Cu4 Hf1 Pt1 (space group F4̄3m); DFT-PBEsol; lowest optical phonon at the zone centre (negative if imaginary) 102.7 cm⁻¹; electron-phonon coupling constant λ 0.138; electrons' mean free path at 300 K 15.15 nm
LiNbRhTl (space group F-43m); PET-OMat-S (machine-learned potential) (remark: without LO-TO splitting); highest zone-center phonon frequency 374 cm-1
C2 In3 (space group R3̄m); DFT-PBEsol; volume 15.8 Å³/atom
Cu1 Rh2 Sn1 (space group Fm3̄m), lattice parameters set to Rh₂CuGe values; mBEEF; density of states within about 0.2 eV of the Fermi level 0.327 states/eV per atom; mean Fermi velocity 6.115 10⁵ m/s
B1 Cu2 Se4 Tl1 (space group I4̄); DFT (LDA); calculated band gap 0.00 eV
Ni1 Ti2 W1 (space group Fm3̄m), uniaxial strain ∥ [001]: +1.5%, transverse dimensions constant; DFT-PBEsol; density of states within about 0.2 eV of the Fermi level 0.504 states/eV per atom; mean Fermi velocity 3.050 10⁵ m/s; energy relative to the unstrained cell 2.971 meV/atom; uniaxial stress, positive in tension 4.322 GPa
Cd1 Mg2 Pb1 Se6 Zn2 (space group Cm); DFT (r2SCAN); mean distance from Cd to its 4 nearest neighbours 2.672 Å; mean distance from Mg to its 4 nearest neighbours 2.586 Å
Ag1 Be1 Cu1 Sn1 Te4 (space group I4̄); optB86b-vdW; calculated band gap 0.00 eV
MgLaPtGe2 (space group I-4m2); OFR2; volume 19.6 Å³/atom
Mg2ZnCdTe4 (space group I-4); MACE-MPA-0 (machine-learned potential) (remark: without LO-TO splitting); highest zone-center phonon frequency 238 cm-1
CdHgZn2S4 (space group R3m), -4.5% uniaxial strain along [11-20]; MACE-MPA-0 (machine-learned potential); volume 22.9 Å³/atom
β-hafnium molybdate, -2% equibiaxial strain in (001); DFT-PBEsol; calculated smallest direct gap 2.978 eV
ordered Hf₃Te₀.₅Se₁.₅ (space group Amm2); r2SCAN+D3(BJ); formation energy -0.99 eV/atom
Ag1 Au1 Mg1 Y1 (space group F4̄3m); DFT (LDA); elastic constant C44 21.95 GPa; Poisson's ratio (Hill average) 0.398; longitudinal speed of sound in a polycrystal 3.702 km/s; transverse speed of sound in a polycrystal 1.524 km/s; elastic Debye temperature 190.9 K
Cs2PuCl6 (space group P-3m1); DFT (r2SCAN); volume 33.1 Å³/atom; vs experimental value: volume 32.26 Å³/atom (diffraction)
Ir1 Ti4 Zn3 (space group P4/mmm); hybrid DFT (HSE06); bulk modulus 151 GPa
Cu2 Ga1 Mg1 (space group P4/mmm), applied [100]–[001] shear of +3.6%; DFT-PBEsol; lowest optical phonon at the zone centre (negative if imaginary) 83.45 cm⁻¹
NiO (nickelous oxide) (space group Cmcm); DFT (LDA); net magnetic moment 0.00 μB/atom
As1 Mg2 P1 Sr1 (space group P3m1), lattice parameters set to CaMg₂PAs values; vdW-DF3-opt1; calculated smallest direct gap 2.181 eV
YIn2BiSeS3 (space group Pm); DFT (r2SCAN) (remark: without LO-TO splitting); highest zone-center phonon frequency 252 cm-1
K2InH5 (space group P4/mmm); DFT (r2SCAN); mean electron effective mass 0.41 m_e
Al5 As2 In1 P4 (space group P3m1); DFT (r2SCAN); lattice constant a 3.964 Å; lattice constant c 19.51 Å; density 3.275 g/cm³; mean distance to the nearest neighbour 2.407 Å
BP (boron monophosphide) (space group P6̄m2); r2SCAN+rVV10; calculated band gap 0.81 eV; vs experimental value: BP (adamantine, F-43m): band gap 2.0 eV (300 K)
half-Heusler TiIrSb; DFT (r2SCAN); bulk modulus 173 GPa